DFT results

Zn4BeO5 [P21] was studied in r2SCAN meta-GGA, where its calculated minimum direct energy gap equals 2.01 eV.
Pa2CoC2 (protactinium cobalt carbide) [I4/mmm, No. 139] was studied in r2SCAN meta-GGA, where its net magnetization equals 0.0 μ_B/atom.
Within HSE06+D3, Cu3PdSbSe5 [P21/m] is found to have a net magnetization of 0.0 μ_B/atom.
Within r2SCAN+rVV10, ZrAs2O5 [C2/c] is found to have an average volume per atom of 14 Å3/atom.
Within r2SCAN meta-GGA, a (0001) slab of MnCo2Ga5 intermetallic [R-3m, No. 166] is found to have a specific surface energy of 1.5 J/m^2.
Within r2SCAN meta-GGA, Fe3Co4Ga intermetallic [Im-3m, No. 229] is found to have a shear modulus G of 114 GPa and a tensile modulus of 288 GPa.
Within r2SCAN+rVV10, LaMgGaTe4 [Pnma] is found to have an average volume per atom of 35 Å3/atom.
scandium(III) sulfide (Sc2S3) [C2/m, No. 12] was studied in r2SCAN+rVV10, where its compression modulus equals 64 GPa.
Within r2SCAN+rVV10, Ta2O3 (tantalum oxide) [P4/m, No. 83] is found to have a net magnetization of 0.0 μ_B/atom.
Within r2SCAN+U, nickel orthotitanate (Ni2TiO4) [Cmmm, No. 65] is found to have a ρ of 5.17 g cm⁻³ and a signed distance to the hull of all other phases (positive above) of 99 meV per atom.
MgMnO2 (magnesium manganese oxide) [R-3m, No. 166] was studied in r2SCAN+U, where its shear modulus G equals 94 GPa and its tensile modulus equals 236 GPa.
Mn3MoN4 (manganese molybdenum nitride) [I-42m, No. 121] was studied in r2SCAN meta-GGA, where its ρ equals 5.36 g cm⁻³, its signed distance to the hull of all other phases (positive above) equals 16 meV per atom and its atomisation energy per atom equals 4.91 eV atom⁻¹.
YWN3 [Cmme] was studied in r2SCAN meta-GGA, where its ρ equals 5.09 g cm⁻³, its signed distance to the hull of all other phases (positive above) equals 259 meV per atom and its atomisation energy per atom equals 6.25 eV atom⁻¹.
Mn2VS4 (manganese vanadium sulfide) [P2/m, No. 10] was studied in r2SCAN+rVV10 (remark: the magnetic order is undecided), where its net magnetization equals 0.1 μ_B/atom.
Ti5Ga3O (titanium gallium oxide) [P63/mcm, No. 193] was studied in r2SCAN meta-GGA, where its ρ equals 5.94 g cm⁻³, its signed distance to the hull of all other phases (positive above) equals -16 meV per atom, its atomisation energy per atom equals 4.93 eV atom⁻¹ and its DOS at E_F equals 0.52 per eV per atom.
Within r2SCAN meta-GGA, V3In2Sn5 intermetallic [C2/m, No. 12] is found to have an enthalpy of formation of 0.0 eV atom⁻¹.
Within r2SCAN+U, Mg3V5O8 (magnesium vanadium oxide) [P42/mmc, No. 131] is found to have an enthalpy of formation of -2.5 eV atom⁻¹.
Within PBEsol+DMFT at 600 K with a fixed double counting, paramagnetic, NiScGa2S5 (nickel scandium gallium sulfide) [P3m1, No. 156] (double counting: fixed, bands: pbesol, kelvin: 600) is found to have an E_g (DMFT, paramagnetic) of 0.0 eV, a DMFT quasiparticle mass enhancement m*/m_b of 2.89, a Sommerfeld constant per formula unit calculated within DMFT of 23.1 mJ/(mol K²), a largest dynamically screened local magnetic moment along a single axis in the paramagnetic phase (DMFT) of 0.54 μ_B and a highest DMFT-calculated instantaneous local moment along the quantization axis of 1.05 μ_B.
Ag5S3 [P21/m] (no spin) was studied in r2SCAN+rVV10, where its enthalpy of formation equals 0.0 eV atom⁻¹.
cerium vanadate (CeVO4) [C2/m, No. 12] was studied in HSE06 hybrid DFT, where its average volume per atom equals 15 Å3/atom. In the lab, CeVO4 (I41/amd) shows a volume of 14.73 Å³/atom (diffraction).
Within r2SCAN meta-GGA, MnGeO4 [P42/m, No. 84] is found to have a ρ of 5.73 g cm⁻³, a signed distance to the hull of all other phases (positive above) of 2 meV per atom and an atomisation energy per atom of 4.99 eV atom⁻¹.
Within r2SCAN+rVV10, SnMoSe5 (tin molybdenum selenide) [P1, No. 1] is found to have an average volume per atom of 25 Å3/atom.
Within r2SCAN meta-GGA, TaMoFe4GaGe [P4/mmm, No. 123] is found to have a maximum on-site magnetic moment of 1.97 μ_B, a saturation magnetisation μ_0M_s of 0.00 T, an absolute spin polarisation at the Fermi level of 0.00 % and an E(lowest non-FM order) − E(FM) of -211 meV per magnetic atom.
Within r2SCAN+rVV10, VAu5BeSb3 (vanadium gold beryllium antimonide) [C2/m, No. 12] is found to have a calculated band-gap energy of 0.0 eV.